We ran optB86b-vdW on B1 SrSe (uniaxial strain ∥ [001]: +1.5%) (remark: doubtful) and found that its electron effective mass is 0.39 electron masses.
We ran AM05 on Ga1 In2 N3 (space group Immm, #71) (remark: doubtful: the gap is so narrow that the bands may be inverted) and found that its electron effective mass is 0.08 electron masses.
We ran DFT (PBEsol) on Ga1 N2 Y1 (space group P-4m2, #115) (-1% (001) biaxial strain) and found that its electron effective mass is 0.23 electron masses.
When Mg1 O2 Zn1 (space group P4/mmm, #123) is calculated with MS2, the electron effective mass is 0.23 electron masses.
We ran vdW-DF2 on alpha-B (-3% equibiaxial strain in (0001), other strain components zero) (remark: doubtful) and found that its electron effective mass is 0.96 electron masses. When unstrained B (β-rhombohedral, R-3m) is measured, the electron mass is 4.5 m_e.
When MgO (space group Fm-3m) (-1.2% biaxial strain in the (111) plane) is calculated with LAK, the electron effective mass is 0.37 electron masses.
We ran DFT (PBEsol) on w-BN (at 10 GPa) and found that its electron effective mass is 0.40 electron masses.
When berndtite (SnS2) (space group P-3m1, #164) (+0.5% (0001) biaxial strain) is calculated with PBE+D3, the electron effective mass is 0.43 electron masses.
We ran LAK on Mg2SiO4 (space group Fd-3m) and found that its electron effective mass is 0.40 electron masses.
We ran PBEsol+D3 on B2 CsBr (at 8 GPa) and found that its electron effective mass is 0.95 electron masses.
We ran LAK on Al1 In3 N4 (space group R-3m, #166) and found that its electron effective mass is 0.14 electron masses.
When antifluorite Na2Se is calculated with PBE+D3(BJ), the electron effective mass is 0.23 electron masses.
When Al1 N1 (+2% equibiaxial strain in (0001), other strain components zero) is calculated with PBEsol+D3, the electron effective mass is 0.29 electron masses.
When delafossite CuGaO2 (space group R-3m) (+3.6% uniaxial strain along [0001], other dimensions held) is calculated with DFT-LDA, the electron effective mass is 0.42 electron masses.
We ran r2SCAN+D3(BJ) on B1 BaS (-1% (001) biaxial strain) (remark: doubtful) and found that its electron effective mass is 0.42 electron masses.
When Al3 As2 In1 P2 (space group P-4m2, #115) is calculated with DFT (PBEsol), the electron effective mass is 0.35 electron masses.
When Be1 S2 Zn1 (space group P-4m2, #115) (uniaxial strain ∥ [100]: -3.6%) is calculated with r2SCAN meta-GGA, the electron effective mass is 0.40 electron masses.
We ran mBJ on wurtzite ZnSe (at 0.5 GPa) and found that its electron effective mass is 0.20 electron masses. Measurements on ZnSe (F-43m) at ambient pressure find an electron mass of 0.13 m_e.
When zinc-blende ZnS (space group F-43m) is calculated with revPBE+D3(BJ), the electron effective mass is 0.18 electron masses. In the lab, it shows an electron mass of 0.34 m_e (cubic).
We ran DFT (PBEsol) on In1 N2 Sc1 (space group R3m, #160) and found that its electron effective mass is 0.20 electron masses.
When villiaumite (NaF) (uniaxial [110] strain of -3%, laterally clamped) is calculated with PBE+D3, the electron effective mass is 0.56 electron masses.
We ran WC on zinc-blende CdS and found that its electron effective mass is 0.11 electron masses. Measurements on CdS (phase not stated) find an electron mass of 0.21 m_e (averaged effective mass).
We ran revPBE on Al1 B1 N2 (space group R-3m, #166) and found that its electron effective mass is 0.44 electron masses.
We ran GLLB-SC on B4 MgSe (-1% (0001) biaxial strain) and found that its electron effective mass is 0.24 electron masses.